Simulation summary

compound	symmetry	system	functional	remark	result	experimental value
HfZr2N3	Immm, #71	-	SevenNet-l3i5 (machine-learned potential)	-	shear modulus (Hill average) 122.9 GPa; Young's modulus (Hill average) 316.9 GPa; Poisson's ratio (Hill average) 0.289; longitudinal speed of sound in a polycrystal 6.695 km/s; transverse speed of sound in a polycrystal 3.644 km/s; elastic Debye temperature 527.9 K	-
silver tin diselenide (AgSnSe2)	R-3m, #166	(11-20) facet, 6.1 Å thick film	PBE	-	density of states within about 0.2 eV of the Fermi level 0.249 states/eV per atom	-
ordered GeS0.5Se0.5	Pmn2_1, #31	Se_S[0] defect, relative to the pure elements, supercell of 32 atoms	rev-vdW-DF2	-	defect formation energy 0.26 eV	-
beta-manganese pyrovanadate	-	-	MACE-MPA-0 (machine-learned potential)	not the ground state	shear modulus (Hill average) 31.49 GPa; Young's modulus (Hill average) 85.74 GPa; Poisson's ratio (Hill average) 0.361; longitudinal speed of sound in a polycrystal 6.332 km/s; transverse speed of sound in a polycrystal 2.950 km/s; elastic Debye temperature 415.3 K	-
PbHg2Sn2S5	I4/mmm	-	PBE	doubtful: the cell's symmetry or starting geometry may have kept it from a lower structure	volume 24.1 Å³/atom	-
L12 Pt3Zn	Pm-3m	(111) surface, 8.9 Å film	PBEsol	-	density of states within about 0.2 eV of the Fermi level 0.958 states/eV per atom	-
VMnB4	Pmmm, #47	Va_Mn[0] defect, simulation box of 24 atoms	PBE	-	mean outward shift of the defect site's first shell of neighbours -0.034 Å; largest shift of a host atom 0.056 Å	-
ordered PbSe0.5Te0.5	P-1, #2	-	r2SCAN	-	calculated band gap 0.86 eV	PbSe0.5Te0.5 (alloy, Fm-3m): band gap 0.3 eV (300 K, optical gap)
Pd2NiIr5Si8	Cm	-	PBEsol	-	volume 14.0 Å³/atom	-
ordered Sn0.5Ge0.5	Imm2, #44	As_Ge defect (site 3 of 5), 1-in-15 replacement	PBE	doubtful: it relaxed to a cell whose proportions differ from the given one's by over 8%	density of states within about 0.4 eV of the Fermi level 0.169 states/eV per atom	-
Zr2Ge2PCl	P4mm, #99	-	PBE	-	lattice constant a 3.695 Å; lattice constant c 8.105 Å	-
rhombohedral aluminum carbide(10-11) surface	R-3m, #166	8.7 Å thick film	SevenNet-0+D3(BJ) (machine-learned potential)	-	surface energy 1.88 J/m2	-
Co3ZnSi5	P3m1, #156	Co_Zn[0] defect, relative to the pure elements, supercell of 36 atoms	AM05	doubtful: it includes the strain energy of another functional's geometry	defect formation energy 0.12 eV	-
In2WO6	P42/mnm	(001) surface, 14.5 Å film	HSE06	-	calculated smallest direct gap 2.655 eV	-
alpha-tantalum hemicarbide(10-10) surface	P-3m1, #164	5.4 Å thick film	PBE	-	work function 3.70 eV	-
zinc-blende Si0.5Ge0.5	-	Va_Ge[0] defect, simulation box of 54 atoms	PBE	doubtful	net spin moment of the cell 0.249 μB; largest spin moment on one atom 0.015 μB	-